Computed values

spinel Sn3N4 in Fd-3m
functional: r2SCAN+rVV10
E_f: 0.0 eV atom⁻¹

CuAu-type In₀.₅Ga₀.₅P, (210) slab
functional: r2SCAN
specific surface energy: 0.9 J m-2

Pb31WSe32 in Fmm2
functional: r2SCAN+rVV10
incompressibility: 53 GPa

Na₂Mo₃Te₃O₁₆ in C2
functional: HSE06+D3
V/N: 13 Å³/atom
measured: volume 13.95 Å³/atom (153 K, diffraction)

Gd₁₂Ta₃SbO₂₈ in C2/m
functional: HSE06
bandgap calculated with spin–orbit coupling (SOC): 5.06 eV

NbWB in Cmcm, (111) surface
functional: r2SCAN
specific surface energy: 3.3 J m-2

CdAsP in Pna2₁
functional: HSE06
hole Fermi surface complexity factor (HSE06): 7.2
hole mass mh along the lowest-mass direction with the HSE06 hybrid functional: 0.53 m₀
largest principal hole effective mass (HSE06): 1.02 m₀
HSE06 minimum direct VB1–VB2 splitting near the VBM: 0.04 eV
assured HSE06 complexity factor for holes: 1.3
assured m*_DOS,h (HSE06): 0.92 m₀

Cd15NiSi16N32 in P1
functional: r2SCAN
incompressibility: 191 GPa

KErTe2 in R-3m
functional: r2SCAN
incompressibility: 31 GPa

RaSi4O9 in P-6c2
functional: r2SCAN
E_f: -3.1 eV atom⁻¹

Li₅SnP₃ in C2/c
functional: r2SCAN
equilibrium crystal shape (ECS) elongation: 1.13
flatness of the Wulff polyhedron: 1.1
fraction of the Wulff shape covered by the predominant {hkl} family: 59 %
average surface energy of the equilibrium crystal shape: 0.41 J m-2
formation energy of a 5 nm nanoparticle: -0.563 eV atom⁻¹
degree of sphericity of the equilibrium crystal habit: 0.84

double perovskite La₂NiRuO₆
functional: r2SCAN
V/N: 12 Å³/atom
measured: volume 12.25 Å³/atom (diffraction)